First-principles data

NbW3C4 in Imm2
functional: MACE-MPA-0 (machine-learned potential)
volume: 10.6 Å³ per atom

CsO3Cl in Pmn21, (100)-plane biaxial strain: +4.5%, cell clamped out of plane
functional: HSE06@PBE
calculated band gap: 7.01 eV

Pb3SiS8 in R-3m, -0.8% (0001) biaxial strain
functional: DFT (LDA)
lattice constant a: 7.531 Å
lattice constant c: 16.83 Å
density: 5.460 g/cm³
mean distance to the nearest neighbour: 2.454 Å
shortest distance from Pb to its first shell of neighbours: 2.662 Å
longest distance from Pb to its first shell of neighbours: 2.664 Å

wurtzite indium arsenide
functional: PET-OMAD-S (machine-learned potential)
lowest optical phonon at the zone centre (negative if imaginary): 40.25 cm⁻¹

SnOS in P213
functional: DFT-PBEsol
density: 5.892 g/cm³
mean distance to the nearest neighbour: 2.296 Å
lattice constant a: 5.729 Å
mean distance from the Sn site to its 3 nearest neighbours: 2.116 Å
experiment: SnOS (phase not stated): density 5.31 g/cm³ (experimental, not X-ray)

Ga5AlN6 in R3, -2.4% biaxial strain in the (0001) plane
functional: DFT (r2SCAN)
volume: 10.8 Å³ per atom

BaCaTi2O6 in P4/mmm, 12 GPa
functional: DFT (r2SCAN)
lattice constant a: 3.857 Å
lattice constant c: 7.696 Å
density: 5.353 g/cm³
mean distance to the nearest neighbour: 2.068 Å
shortest distance from Ca to its first shell of neighbours: 2.649 Å
longest distance from Ca to its first shell of neighbours: 2.728 Å

rock-salt titanium nitride in Fm-3m
functional: DFT-PBEsol
remark: doubtful
formation energy: -1.91 eV per atom
experiment: formation enthalpy -336.6 kJ/mol (NaCl type)

FeMn2SO7 in Cm
functional: PBE+U
volume: 12.7 Å³ per atom

Y3Co13Si2 in P6/mmm
functional: DFT-PBE
lattice constant a: 5.029 Å
lattice constant c: 11.31 Å

vanadium dioxide in I41/a, in the NbO2 lattice
functional: HSEsol
largest spin moment on one atom: 0.815 μB

AgGaSSe in Pm, -1.5% (010) biaxial strain
functional: PBE+D3(BJ)
mean in-plane stress, positive in tension: -1.981 GPa

Au3CuSn4 in C2/m, -1% (001) biaxial strain
functional: DFT-PBE
volume: 22.5 Å³ per atom

In5AlP6 in Cm, +1.5% [001] uniaxial strain
functional: r2SCAN+D3(BJ)
calculated band gap: 1.32 eV

Ca3BPO3 in P63/mmc
functional: DFT-PBEsol
electron effective mass: 0.31 electron masses

CuPt-type Ga2AsSb, 1.5 GPa
functional: DFT-PBE
calculated band gap: 0.00 eV
experiment: GaAs0.5Sb0.5 (alloy, F-43m) at ambient pressure: band gap 0.81 eV

Nb2TaN3 in P-6m2, in the Nb2VN3 lattice
functional: revTPSS
calculated band gap: 0.00 eV

Zn3HgTe4 in P63mc
functional: HSE06@PBE
calculated band gap: 1.58 eV

SnWO5 in I4mm
functional: DFT-PBEsol
lattice constant a: 5.300 Å
lattice constant c: 9.314 Å
density: 4.856 g/cm³
mean distance to the nearest neighbour: 1.860 Å
shortest distance from Sn to its first shell of neighbours: 1.984 Å
longest distance from Sn to its first shell of neighbours: 2.005 Å

PbCo3Mn4O12 in R-3
functional: DFT (r2SCAN)
magnetic moment: 1.05 μB per atom

RbScHf2O6 in Amm2, at 5 GPa
functional: PET-OMat-S (machine-learned potential)
volume: 13.7 Å³ per atom

LuIn2Bi2As in P-6m2, 1 GPa
functional: DFT (LDA)
volume: 33.7 Å³ per atom

Y2Te2S, sheet
functional: LDA (VWN)+SOC
calculated smallest direct gap: 1.105 eV

Hf2ZrS3Se3 in P3m1
functional: r2SCAN+D3(BJ)
hole mass (harmonic mean over directions): 0.280 m_e

zinc-blende SiGe, +0.75% (001) biaxial strain
functional: DFT-PBEsol
remark: without LO-TO splitting
highest zone-center phonon: 404 cm⁻¹
experiment: Si0.5Ge0.5 (diamond-type random alloy, Fd-3m): highest zone-centre phonon 490 cm⁻¹ (film, 300 K, Raman scattering)

Ge3Sb4 in P31c
functional: DFT (LDA)
remark: doubtful: it includes the strain energy of another functional's geometry
formation energy: 0.21 eV per atom

bcc aluminum
functional: EAM (force field)
energy relative to the hcp structure: 33.97 meV/atom

GaAl2As3 in Imm2
functional: DFT-PBEsol
lattice constant a: 4.015 Å
lattice constant b: 12.04 Å
lattice constant c: 5.672 Å
density: 4.220 g/cm³
mean distance to the nearest neighbour: 2.456 Å
shortest distance from As to its first shell of neighbours: 2.455 Å

HfWNbC3 in P3m1
functional: DFT-PBE
density of states within about 0.2 eV of the Fermi level: 0.357 states/eV per atom
Drude plasma energy (mean over directions): 4.626 eV
Drude plasma energy (in the basal plane): 4.535 eV
Drude plasma energy (along c): 4.805 eV
resistivity times mean free path, ρλ (mean over directions): 13.10 10⁻¹⁶ Ω m²
resistivity times mean free path, ρλ (in the basal plane): 13.29 10⁻¹⁶ Ω m²

PdPt3SiGe3 in Pm
functional: DFT-PBEsol
mean distance from the Pt site to its 10 nearest neighbours: 2.710 Å

HfTi7Si8 in Cm
functional: PET-OMat-S (machine-learned potential)
shear modulus (Hill average): 91.94 GPa
Young's modulus (Hill average): 227.8 GPa
Poisson's ratio (Hill average): 0.239
longitudinal speed of sound in a polycrystal: 7.304 km/s
transverse speed of sound in a polycrystal: 4.279 km/s
elastic Debye temperature: 569.5 K

TaNbO5 in Pmc21, -1.5% (010) biaxial strain
functional: RPBE
hole mass (harmonic mean over directions): 3.863 m_e